First-principles data

compound; space group; system; functional; remark; average volume per atom [Å3/atom]; observed
Ru2VZr; P4/mmm, No. 123; -; PET-OMat-S (machine-learned potential); -; 15.6; -
InCuGe2O6; R3, No. 146; -; r²SCAN; -; 10.1; -
Pd3ScMg2; P4/mmm, No. 123; -; BEEF-vdW; -; 17.2; -
AuCuIn4; P4/mmm; -0.5% biaxial strain in the (110) plane; PBEsol; -; 21.8; -
CdAg2GeTe2Se2; C2, No. 5; biaxially strained by -1.5% in the (100) plane; HSE06; -; 29.1; -
CdNi4Yb; F-43m, No. 216; -; HISS; -; 14.1; -
AgYSi; P-62m, No. 189; -; HSE06; -; 20.0; -
RbB2NbO6; R-3, No. 148; -; PBEsol; -; 13.2; RbB2NbO6 (Pc): volume 13.71 Å³/atom (diffraction)
HgCu2GeSe2Te2; Fmm2, No. 42; biaxially strained by -1.6% in the (010) plane; LDA; -; 24.4; -
SnGe; P3m1, No. 156; pressurized to 4.5 GPa; HSE12s; -; 26.9; -
PbSn2SiO8; Cmmm, No. 65; -; PET-MAD-S 1.6+D3(BJ) (machine-learned potential); -; 11.3; -
chalcopyrite magnesium silicon phosphide; -; uniaxial strain ∥ [100]: +3%; PBEsol; -; 20.8; unstrained MgSiP2 (I-42d): volume 20.65 Å³/atom (diffraction)
PdFeOTe; P4/nmm; at 4.5 GPa; MACE-MPA-0 (machine-learned potential); doubtful: this method may have relaxed the cell to another structure than the given one; 16.6; -
ZnN6; C2, No. 5; uniaxial strain ∥ [100]: +3%; PBEsol; -; 14.2; -
Sr4SnSi2GeO12; P1; -; r²SCAN; -; 15.0; -
lanthanum dibromide (LaBr2); R3m, No. 160; -; r2SCAN+D3(BJ); -; 33.8; LaBr2 (P63/mmc): volume 33.71 Å³/atom (diffraction)
InPbCsCl6; P312, No. 149; uniaxial strain ∥ [11-20]: -2.4%; r2SCAN+rVV10; -; 35.8; -
BiMnSbO6; P312, No. 149; -; PBEsol; doubtful; 11.8; -
Ge2N2O; Imm2, No. 44; biaxially strained by +1.6% in the (001) plane; r²SCAN; -; 14.1; unstrained Ge2N2O (Cmc21): volume 13.68 Å³/atom (diffraction)
CoLaPoO6; P312, No. 149; biaxially strained by +3% in the (0001) plane; PET-MAD-S 1.6 (machine-learned potential); -; 14.0; -
SrCaGe; F-43m, No. 216; -; r²SCAN; -; 34.1; SrCaGe (Pnma): volume 30.77 Å³/atom (diffraction)
Al2NP; Pmn21, No. 31; -; rMS-RPBEl; -; 14.9; -
Sn2Ag2CaBa; C2, No. 5; -; HSE06; -; 27.8; -
B8 aluminum arsenide; -; uniaxial strain ∥ [0001]: -1%; GFN1-xTB (tight binding); doubtful: it relaxed to a cell whose proportions differ from the given one's by over 8%; 16.7; unstrained AlAs (F-43m): volume 22.67 Å³/atom (diffraction)
Si3Ge2Sn; I-4m2, No. 119; -; PBEsol; -; 23.0; -
SnGaTi2; I-4m2, No. 119; -; LDA; -; 16.6; -
alpha-quartz silica; P3221, No. 154; pressurized to 12 GPa; PBEsol; -; 10.4; SiO2 (P3221) at ambient pressure: volume 12.58 Å³/atom (298 K, diffraction)
Zn2SSe; R3m, No. 160; -; Stillinger-Weber (force field); -; 21.4; -
SnNi2Sb; P-6m2, No. 187; biaxially strained by -1.2% in the (0001) plane; LAK; -; 17.7; -
CaBr3; P-1, No. 2; -; PBEsol; -; 32.1; -
Ba2Au2Sn; Immm; +3% biaxial strain in the (100) plane; PBEsol; -; 30.0; -
AgSb2Sn; P4mm; -; PET-OMat-S (machine-learned potential); -; 25.1; -